First-principles data

## Ti8Al4CN3 (space group P-3m1, No. 164), +2% equibiaxial strain in (0001)
GGA-PBEsol results
mean atomic volume: 13.4 Å3/atom

## rock-salt NaCl (space group Fm-3m)
RPBE results
mean atomic volume: 25.1 Å3/atom
expt.: volume = 22.42 Å³/atom (295 K, diffraction)

## lead zirconium tin oxide Pb2ZrSnO6 (space group R3m, No. 160), -0.75% strain applied along the [0001] axis
GGA-PBE results
mean atomic volume: 14.6 Å3/atom

## InGaAsSb (space group Pmm2), -0.75% biaxial strain in the (010) plane
GGA-PBEsol results
mean atomic volume: 28.1 Å3/atom

## MnFeNi6 intermetallic (space group P4/mmm, No. 123), -2.25% equibiaxial strain in (110)
GGA-PBEsol results
mean atomic volume: 10.4 Å3/atom

## stishovite (SiO2) (space group P42/mnm)
GGA-PBE results
mean atomic volume: 8.1 Å3/atom
expt.: volume = 7.75 Å³/atom (diffraction)

## cubic BaZrO3 (space group Pm-3m), started as Amm2
LDA results
mean atomic volume: 14.3 Å3/atom
expt.: volume = 14.73 Å³/atom (diffraction)

## FeNiSi2O6 (space group R-3, No. 148)
GGA-PBE results
mean atomic volume: 10.9 Å3/atom

## lithium zirconium oxide Li4ZrO4 (space group Cmcm, No. 63)
GGA-PBEsol results
mean atomic volume: 10.6 Å3/atom

## barium zirconium niobium oxide Ba2ZrNbO6 (space group P4/mmm, No. 123), -4.5% strain applied along the [001] axis
PET-MAD-S 1.6 (machine-learned potential) results
mean atomic volume: 14.0 Å3/atom

## WMoS2Se2 (space group P-6m2), +0.75% uniaxial strain along [1-100]
PET-MAD-S 1.6+D3(BJ) (machine-learned potential) results
mean atomic volume: 19.3 Å3/atom

## wurtzite AlAs (space group P63mc, No. 186)
r2SCAN+D3(BJ) results
mean atomic volume: 22.6 Å3/atom
expt.: AlAs (F-43m): volume = 22.67 Å³/atom (diffraction)

## Si3C2 (space group Cm, No. 8), +0.8% strain applied along the [010] axis
GGA-PBE results
mean atomic volume: 12.1 Å3/atom

## tungsten chromium oxide WCrO6 (space group P4cc, No. 103), external pressure of 2.5 GPa
PET-OMAD-S (machine-learned potential) results
mean atomic volume: 12.2 Å3/atom

## Se (space group C2/m, No. 12), external pressure of 2 GPa
PBE+D3 results
mean atomic volume: 21.9 Å3/atom
expt.: Se (P21/c) at ambient pressure: volume = 28.47 Å³/atom (173 K, diffraction)

## osmium iridium selenide OsIrSe4 (space group P2/m, No. 10)
rVV10 results
mean atomic volume: 21.2 Å3/atom

## cobalt nickel silicide Co3NiSi4 (space group R3, No. 146), +1.5% equibiaxial strain in (0001)
GGA-PBEsol results
mean atomic volume: 10.9 Å3/atom

## Pt4Pd intermetallic (space group R-3m, No. 166)
PET-MAD-S 1.6 (machine-learned potential) results
mean atomic volume: 15.3 Å3/atom

## BN (space group P-6m2), -1.5% uniaxial strain along [11-20]
rev-vdW-DF2 results
mean atomic volume: 8.7 Å3/atom
expt.: unstrained BN (F-43m): volume = 5.91 Å³/atom (diffraction)

## CuAl2 (space group I4/mmm)
r2SCAN+rVV10 results
mean atomic volume: 14.1 Å3/atom
expt.: CuAl2 (I4/mcm): volume = 14.96 Å³/atom (diffraction)

## GeSi3O8 (space group Pmm2)
SevenNet-l3i5 (machine-learned potential) results
mean atomic volume: 8.4 Å3/atom

## Sn (space group R-3m)
PET-MAD-S 1.6 (machine-learned potential) results
remark: doubtful: it relaxed to a cell whose proportions differ from the given one's by over 8%
mean atomic volume: 28.6 Å3/atom
expt.: Sn (I41/amd): volume = 27.05 Å³/atom (diffraction)

## copper scandium gallium oxide Cu2ScGaO4 (space group P-3m1, No. 164)
MACE-MPA-0 (machine-learned potential) results
mean atomic volume: 12.4 Å3/atom

## PbSb2O6-type SrSb2O6, +1.5% equibiaxial strain in (0001)
PBE+D3(BJ) results
mean atomic volume: 15.2 Å3/atom
expt.: unstrained SrSb2O6 (P-31m): volume = 14.35 Å³/atom (294 K, diffraction)

## potassium lanthanum titanium selenide KLaTi2Se6 (space group P4/mmm, No. 123)
GGA-PBEsol results
mean atomic volume: 24.2 Å3/atom

## lanthanum yttrium gallium oxide LaYGa2O6 (space group P4/mmm, No. 123), external pressure of 3 GPa
GGA-PBEsol results
mean atomic volume: 11.1 Å3/atom

## Pb4SSe3 (space group Pm, No. 6), external pressure of 6 GPa
rev-vdW-DF2 results
mean atomic volume: 25.0 Å3/atom

## MgGeO2 (space group C2/m, No. 12)
rev-vdW-DF2 results
mean atomic volume: 12.2 Å3/atom

## silver aluminum gallium telluride Ag2AlGaTe4 (space group I-4, No. 82)
PBEsol+D3(BJ) results
mean atomic volume: 28.8 Å3/atom

## vanadium selenide VSe (space group P63/mmc, No. 194)
GGA-PBE results
remark: not the ground state
mean atomic volume: 17.8 Å3/atom
expt.: volume = 16.59 Å³/atom (diffraction)

## ScHf3 intermetallic (space group P63/mmc, No. 194), +0.8% strain applied along the [0001] axis
GGA-PBE results
mean atomic volume: 22.7 Å3/atom

## B20 NiSi
GGA-PBE results
mean atomic volume: 11.5 Å3/atom
expt.: NiSi (Pnma): volume = 12.09 Å³/atom (diffraction)